First-principles data

| formula | space group | system | method | remark | result | experiment |
|---|---|---|---|---|---|---|
| tetragonal MoIrCo2 | P4/mmm, No. 123 | - | DFT-PBE | - | enthalpy of formation -0.07 eV per atom | - |
| trigonal LiTiTe2 | P-3m1, No. 164 | - | DFT-PBEsol | - | total magnetic moment per atom 0.12 Bohr magnetons per atom | - |
| CsCl-type IrAl | - | under 5 GPa | DFT-PBEsol | - | ν_VRH 0.323; vL (polycrystal) 5.492 km/s; shear sound speed (polycrystalline) 2.811 km/s; ΘD (elastic) 397.5 K | - |
| B2 rhodium aluminide | - | - | DFT (LDA) | - | near-Fermi-level density of states (DOS, window half-width ≈ 0.2 eV) 0.258 states/eV per atom; average vF 5.852 10⁵ m/s; shear modulus (VRH average) 103.5 GPa; VRH Young's modulus 269.5 GPa; C11 332.1 GPa; C12 173.4 GPa | - |
| cubic magnesium silicide (Mg2Si) | Fm-3m, No. 225 | +1.5% uniaxial strain parallel to [001] | DFT-PBEsol | - | shear sound speed (polycrystalline) 4.793 km/s; ΘD (elastic) 566.6 K | unstrained Mg2Si (Fm-3m): Debye temperature = 398 K |
| β-sodium azide | - | - | WC | - | enthalpy of formation -0.14 eV per atom | formation enthalpy = 21.3 kJ/mol, or 0.0552 eV/atom (298 K) |
| sphalerite-type cadmium telluride | - | - | DFT (LDA) | - | atomic volume 33.6 Å^3/atom | volume = 34.01 Å³/atom (diffraction) |
| AlZrC2 | R-3m | - | DFT-r2SCAN | - | atomic volume 11.5 Å^3/atom | - |
| β-tin | I41/amd, No. 141 | - | PW91 | - | atomic volume 28.4 Å^3/atom | volume = 27.05 Å³/atom (diffraction) |
| tetragonal MgZn2Te3 | I-4m2, No. 119 | - | DFT-PBEsol | - | hole conductivity effective mass (directional harmonic mean) 0.248 m0; shear modulus (VRH average) 18.42 GPa; VRH Young's modulus 48.64 GPa; C11 75.46 GPa; C12 22.20 GPa | - |
| tetragonal BaO2 | I4/mmm | -1.2% biaxial strain in the (001) plane | vdW-DF2 | - | strain energy 2.809 meV atom⁻¹; direction-averaged in-plane stress σip (positive for tension) -2.123 GPa | - |
| VFe2Cd | Fm-3m | - | DFT (LDA) | - | near-Fermi-level density of states (DOS, window half-width ≈ 0.2 eV) 0.854 states/eV per atom; average vF 1.821 10⁵ m/s; spin polarization ratio near the Fermi energy -66.06 %; largest on-site spin moment 0.798 μ_B | - |
| fluorite-type strontium chloride | Fm-3m, No. 225 | - | DFT-PBEsol | without LO-TO splitting | maximum zone-center phonon frequency (no LO-TO splitting) 180 cm⁻¹ | - |
| trigonal HfSiC2 | P3m1, No. 156 | +1.6% isotropic strain within the (0001) plane | DFT-PBEsol | - | shear sound speed (polycrystalline) 2.943 km/s; ΘD (elastic) 415.3 K | - |
| wurtzite BeO | P63mc | -1% biaxial strain in the (0001) plane | DFT-r2SCAN | - | atomic volume 6.8 Å^3/atom | unstrained BeO (P63mc): volume = 6.90 Å³/atom (diffraction) |
| cubic LiIrGa2 | Fm-3m, No. 225 | - | DFT-PBEsol | - | unit-cell parameter a 6.012 Å; crystallographic density Dx 10.35 g/cm3; nearest-neighbor distance averaged over all atoms 2.603 Å | a = 6.032 Å (295 K, powder X-ray diffraction) |
| Al2PSb | P-4m2 | +0.75% uniaxial strain along [001] | DFT-PBEsol | - | vL (polycrystal) 5.724 km/s; shear sound speed (polycrystalline) 3.206 km/s; ΘD (elastic) 365.8 K | - |
| ScInN2 | P-4m2 | +1% biaxial strain in the (001) plane | DFT-PBE | - | atomic volume 15.4 Å^3/atom | - |
| trigonal MgZnSe2 | P3m1, No. 156 | +2% isotropic strain within the (0001) plane | DFT-PBEsol | - | atomic volume 24.8 Å^3/atom | - |
| hcp elemental silver | P63/mmc, No. 194 | - | DFT-PBE | - | near-Fermi-level density of states (DOS, window half-width ≈ 0.2 eV) 0.288 states/eV per atom; average vF 12.96 10⁵ m/s | - |
| tetragonal GeSiC2 | P-4m2, No. 115 | - | PET-MAD-S 1.6 (machine-learned potential) | - | mean κ_lat (T = 300 K) 213.5 W/m·K; 300 K lattice thermal conductivity (LTC) transverse to the c axis 220.8 W/m·K; κL along the c axis at 300 K 198.9 W/m·K; directionally averaged lattice thermal conductivity at 300 K without isotope scattering 338.2 W/m·K | - |
| rhombohedral RbLaO2 | R-3m, No. 166 | - | DFT-PBEsol | without LO-TO splitting | maximum zone-center phonon frequency (no LO-TO splitting) 411 cm⁻¹ | - |
| IrPtAg2 | P4/mmm | - | RPBE | - | near-Fermi-level density of states (DOS, window half-width ≈ 0.2 eV) 1.044 states/eV per atom; average vF 3.878 10⁵ m/s; spin polarization ratio near the Fermi energy -22.03 %; largest on-site spin moment 0.685 μ_B | - |
| cubic Y4SeS3 | Pm-3m, No. 221 | - | DFT (LDA) | - | enthalpy of formation -2.17 eV per atom | - |
| α-titanium | - | -2.4% isotropic strain within the (0001) plane | spline MEAM (force field) | - | lowest optical phonon frequency at Γ (imaginary shown as negative) 126.1 cm⁻¹ | - |
| tetragonal CaIrSi3 | I4mm, No. 107 | - | DFT-PBEsol | - | ab-plane electron-phonon resistivity at 300 K 32.68 μΩ·cm; phonon contribution to the c-axis resistivity at 300 K 25.41 μΩ·cm; dimensionless electron–phonon coupling λel-ph 0.550; electronic mean free path at T = 300 K 5.798 nm | electron–phonon coupling constant = 0.56 (noncentrosymmetric tetragonal, CeIrSi3 structure type, single crystal, by McMillan's formula, specific heat with McMillan inversion) |
| rhombohedral TaNbMoC2 | R3m, No. 160 | - | DFT-PBE | - | atomic volume 12.5 Å^3/atom | - |
| PtTe | P42/mmc | - | DFT-PBEsol | - | C33 212.2 GPa; C44 9.81 GPa; frequency of the highest optical mode at Γ in the computed cell 217.3 cm⁻¹; ν_VRH 0.423; vL (polycrystal) 3.379 km/s; shear sound speed (polycrystalline) 1.231 km/s | - |
| rutile SnO2 | P42/mnm | -3% biaxial strain in the (001) plane, other dimensions held | MACE-MPA-0+D3(BJ) (machine-learned potential) | - | lowest optical phonon frequency at Γ (imaginary shown as negative) -48.43 cm⁻¹ | - |
| tetragonal ScAlN2 | P-4m2, No. 115 | - | PET-OMAD-S (machine-learned potential) | - | atomic volume 12.3 Å^3/atom | - |
| rocksalt lithium fluoride | - | +0.5% uniaxial strain parallel to [001] | DFT-PBEsol | doubtful | average electron effective mass 0.88 m0 | - |
| monoclinic GaAl2AsSb2 | Cm, No. 8 | - | DFT-PBEsol | - | vL (polycrystal) 4.726 km/s; shear sound speed (polycrystalline) 2.673 km/s; ΘD (elastic) 295.5 K | - |